DFT results

Calculations on the (110) surface of ScZr4N5 (I4/m) (10.1 Å film) with DFT-HSE06 yield a theoretical energy gap of 0.0 eV.
Calculations on a (100) slab of barium lanthanum oxide (Ba$_3$LaO$_4$) (I4/mmm) (film 5.4 angstroms in thickness) with DFT-HSE06 yield a theoretical energy gap of 0.0 eV.
Calculations on a (10$\bar{1}$0) slab of Ti$_5$Ni$_7$ intermetallic (P$\bar{3}$m1) (film 12.4 angstroms in thickness) with DFT-HSE06 yield a theoretical energy gap of 0.0 eV.
With DFT-r2SCAN, we obtain for the (100) surface of WPt4Cu3 (I4/mmm) (9.7 Å film) a theoretical energy gap of 0.0 eV.
Calculations on Fe4PtNi (P2/m) with DFT-PBEsol yield a theoretical energy gap of 0.0 eV.
With DFT-r2SCAN, we obtain for tungsten tin fluoride (WSnF$_5$) (C2/c) a theoretical energy gap of 0.0 eV.
With OFR2, we obtain for Co$_2$Ni$_3$Al$_5$ intermetallic (C2/m) a theoretical energy gap of 0.0 eV.
With GW (G0W0@HSE06), we obtain for orthorhombic Bi1 Mg1 P1 Sr2 (#36) a theoretical energy gap of 1.2 eV.
With DFT-HSE06, we obtain for ordered AlP$_{0.5}$Sb$_{0.5}$ (R3m) a theoretical energy gap of 1.0 eV.
Calculations on a (100) slab of Cu$_5$Sn intermetallic (Cmmm) (film 5.7 angstroms in thickness) with DFT-HSE06 yield a theoretical energy gap of 0.0 eV. Measurements on bulk Cu5Sn (phase not stated) find a band gap of 0 eV (metallic, no gap).
Calculations on Ca1 Cu1 Ge3 Pd2 Sr1 (P1) with DFT-HSE06 yield a theoretical energy gap of 0.0 eV.
Calculations on a sheet of HfZrS2Se2 (P21/m) (4 layers) with HISS (remark: doubtful: the k-points may have missed a band edge, or a crossing of bands) yield a theoretical energy gap of 1.7 eV.
Calculations on a (100) slab of As2 Ga4 N1 P1 (I$\bar{4}$2m) (film 8.0 angstroms in thickness) with DFT-r2SCAN yield a theoretical energy gap of 0.0 eV.
Calculations on a (11$\bar{2}$0) slab of lithium calcium silver phosphide (Li$_2$CaAg$_2$P$_2$) (R$\bar{3}$m) (film 10.6 angstroms in thickness) with DFT-PBEsol (remark: doubtful: the gap is so narrow that the bands may be crossed or inverted) yield a theoretical energy gap of 0.1 eV.
Calculations on a (10$\bar{1}$0)-oriented film of CaPtAl intermetallic (thickness ≈ 12 Å, indices referred to the ordered cell, Mg substituted for the outermost Ca) with N12 yield a theoretical energy gap of 0.0 eV.
With DFT-HSE06, we obtain for barium gold silicide (Ba$_2$AuSi) (R3m) a theoretical energy gap of 0.0 eV.
With WC, we obtain for ordered PbS$_{0.2}$Se$_{0.8}$ (P$\bar{1}$) a theoretical energy gap of 0.3 eV.
With DFT-HSE06, we obtain for LaBi$_3$ intermetallic (I4/mmm) a theoretical energy gap of 0.0 eV.
Calculations on calcium tin telluride (Ca$_2$SnTe$_3$) (P$\bar{3}$m1) with GW (G0W0@r2SCAN) yield a theoretical energy gap of 1.9 eV.
With DFT-r2SCAN, we obtain for Sc3CoRh2Pt6 (C2/m) a theoretical energy gap of 0.0 eV.
With HSE12, we obtain for the (100) surface of Mn5ZnGa2 (I4/mmm) (3.8 Å film) a theoretical energy gap of 0.0 eV.
With DFT (LDA), we obtain for ruthenium bismuth oxide (RuBiO$_4$) (Cmcm) a theoretical energy gap of 0.0 eV.
With DFT-HSE06, we obtain for the (10-11) surface of Pt2NiSi4 (R-3m) (9.7 Å film) a theoretical energy gap of 0.0 eV.
Calculations on lanthanum titanium aluminum germanide (LaTiAlGe$_2$) (I$\bar{4}$m2) with PBEsol+DMFT yield a theoretical energy gap of 0.0 eV.
Calculations on a (100) slab of Ag$_8$In$_3$ intermetallic (C2/m) (film 9.0 angstroms in thickness) with OFR2 yield a theoretical energy gap of 0.0 eV.
With r2SCAN-L, we obtain for barium lanthanum oxide (BaLa$_2$O$_2$) (I4/mmm) a theoretical energy gap of 0.0 eV.
Calculations on a (111) slab of niobium (Fd$\bar{3}$m) (film 11.0 angstroms in thickness) with DFT-HSE06 yield a theoretical energy gap of 0.0 eV. Experimentally, bulk Nb (Im-3m) has a band gap of 0 eV (a metal, no gap).
With SCAN+rVV10, we obtain for silver tin selenide (Ag$_4$Sn$_2$Se$_5$) (R$\bar{3}$m) a theoretical energy gap of 0.0 eV.
Calculations on the (010) surface of Mg2Cd2STe3 (Cm) (4.4 Å film) with HISS yield a theoretical energy gap of 3.6 eV.
Calculations on the (10-10) surface of V3Cr3Ge2 (R32) (9.4 Å film) with HSEsol yield a theoretical energy gap of 0.0 eV.
With TASK, we obtain for As1 B2 P1 (I$\bar{4}$2d) a theoretical energy gap of 1.5 eV.
With DFT-HSE06, we obtain for a (100) slab of thallium mercury chloride (TlHgCl$_3$) (Pnma) (film 9.1 angstroms in thickness) a theoretical energy gap of 3.8 eV. When bulk TlHgCl3 (Pnma) is measured, the band gap is 2.74 eV (single crystal, 292 K, optical absorption edge).